First-principles data

Calculations on Ti5W (#65) with r²SCAN yield a volume of 17 Å³/atom. Calculations on Ge2TcO6 (#58) with HSE06 yield a volume of 10 Å³/atom. With r2SCAN+rVV10, we obtain for CrHfO5 (#24) a volume of 15 Å³/atom. Calculations on BaFe2GeSe6 (P1) with r2SCAN+rVV10 yield a volume of 26 Å³/atom. With r2SCAN+rVV10, we obtain for ZrF4 (I41/amd) a volume of 12 Å³/atom. In experiments on ZrF4 (P42/m), the volume is 12.04 Å³/atom (293 K, diffraction). With r²SCAN, we obtain for CaVC (P4/nmm) a volume of 21 Å³/atom. Calculations on Mg6Ti2O9 (#12) with r2SCAN+U yield a volume of 10 Å³/atom. With r²SCAN, we obtain for BiRuTcO6 (#163) a volume of 13 Å³/atom. Calculations on Zn7Be7Se10S4 (#143) with r²SCAN yield a volume of 19 Å³/atom. With r2SCANh, we obtain for Na2ZrS3 (#12) a volume of 21 Å³/atom. With r2SCAN+rVV10, we obtain for SnMo2Se5 (#2) a volume of 23 Å³/atom. Calculations on Sr3NiSi5 (#189) with r²SCAN yield a volume of 22 Å³/atom.